First-principles data

When a sheet of TaOI2 [C2/m] (1 layer) is calculated with HSE06+D3, the computed band gap is 1.85 eV.
When the (100) surface of ZrTi₂GeO₈ [Cmm2] (9.7 Å film) is calculated with DFT (PBEsol), the computed band gap is 1.27 eV.
When intermetallic CuAuSn [I4/mmm] is calculated with HSE06 hybrid DFT, the computed band gap is 0.00 eV.
When scandium digermanide [Cmcm] is calculated with HISS, the computed band gap is 0.00 eV. Measurements on it find a band gap of 0 eV (a metal, no gap).
When a slab cut parallel to the (001) plane of intermetallic Ni₂AuCu₈ (about 11 Å thick (on the ordered crystal's own axes), with Ag for the outermost Cu) is calculated with DFT (PBEsol), the computed band gap is 0.00 eV.
We ran N12-SX on the (100) surface of Rb₂HgGeSe₄ [I-4] (7.7 Å film) and found that its computed band gap is 2.31 eV.
We ran HISS on the (0001) surface of cobalt metal [P6/mmm] (5.6 Å film) and found that its computed band gap is 0.00 eV. Experimentally, bulk Co (P63/mmc) has a band gap of 0 eV (a metal, no gap).
When the (010) surface of Y2CoMnO6 [P21/c] (5.6 Å film) is calculated with HSE06 hybrid DFT, the computed band gap is 2.28 eV.
When the (010) surface of Sc₃SiSe₂ [Immm] (10.8 Å film) is calculated with HSE06 hybrid DFT, the computed band gap is 0.00 eV.
When KScTi₂O₆ (potassium scandium titanium oxide) [C2/c] is calculated with r²SCAN+D3(BJ)-ATM, the computed band gap is 3.85 eV.
We ran r2SCAN meta-GGA on the (10-10) surface of intermetallic SrLa₂ [P-3m1] (6.6 Å film) and found that its computed band gap is 0.00 eV.
We ran vdW-DF on the (11-20) surface of CdInPSe [R3m] (4.2 Å film) and found that its computed band gap is 2.10 eV.
When an isolated sheet of niobium(IV) fluoride [I4/mmm] (2 layers) is calculated with HSE06+D3(BJ), the computed band gap is 0.00 eV.
When boron nitride [P-6m2] is calculated with HSE06 hybrid DFT, the computed band gap is 5.67 eV. When BN (P-6m2) is measured, the optical gap is 6.04 eV (deep-UV cryogenic micro-photoluminescence of the exciton).
We ran HSE06 hybrid DFT on the (100) surface of HfNb₂Si₂ (hafnium niobium silicide) [P4/mbm] (10.2 Å film) and found that its computed band gap is 0.00 eV.
When Pt2Se3Te [Pm] is calculated with HSE12s, the computed band gap is 0.00 eV.
We ran HISS on the (100) surface of Mg2CdZnSe4 [I-42m] (14.8 Å film) and found that its computed band gap is 1.82 eV.
We ran HSE06 hybrid DFT on Mg₂Cd₃S₂Se₃ [Cm] and found that its computed band gap is 2.13 eV.
We ran r²SCAN+D3(BJ)-ATM+SOC on intermetallic Mg₂HfZn₃ [P4/mmm] and found that its computed band gap is 0.00 eV.
We ran DFT (PBEsol) on InGa₃ScAlN₆ [R3] and found that its computed band gap is 1.82 eV.
When W₂S₃Se [Pc] is calculated with HSE06+D3, the computed band gap is 1.66 eV.
When MgLa₂NbO₆ (magnesium lanthanum niobium oxide) [R-3] is calculated with SG4, the computed band gap is 0.00 eV.
We ran HISS on the (110) surface of Sc2IrPt [P4/mmm] (4.5 Å film) and found that its computed band gap is 0.00 eV.
When ZrMoGe (zirconium molybdenum germanide) [Pnma] is calculated with HSE06 hybrid DFT, the computed band gap is 0.00 eV.
We ran HISS on CeCu₂Si₂ (cerium copper silicide) [I4/mmm] and found that its computed band gap is 0.00 eV. When it is measured, the band gap is 0 eV (a metal, no gap).
When the (110) surface of intermetallic Co₄ZnGa₃ [P4/mmm] (4.0 Å film) is calculated with HISS, the computed band gap is 0.00 eV.
We ran N12 on TiTa5 [P21/m] and found that its computed band gap is 0.00 eV.
We ran optB86b-vdW on a slab cut parallel to the (001) plane of intermetallic VCuAl (about 8 Å thick, with Mn for the outermost Cu) and found that its computed band gap is 0.00 eV.
When the (100) surface of Sn₂SbSe₄ [Fdd2] (3.5 Å film) is calculated with rMS-RPBEl, the computed band gap is 0.00 eV.
We ran r2SCAN meta-GGA on Sr₂Zn₃O₅ (strontium zinc oxide) [Immm] and found that its computed band gap is 0.99 eV.
We ran DFT (PBEsol) on the (100) surface of intermetallic ZrIn₂Al [I4/mmm] (10.3 Å film) and found that its computed band gap is 0.00 eV.
When intermetallic CaGa₂Al [Pnma] is calculated with HSE06 hybrid DFT, the computed band gap is 0.00 eV.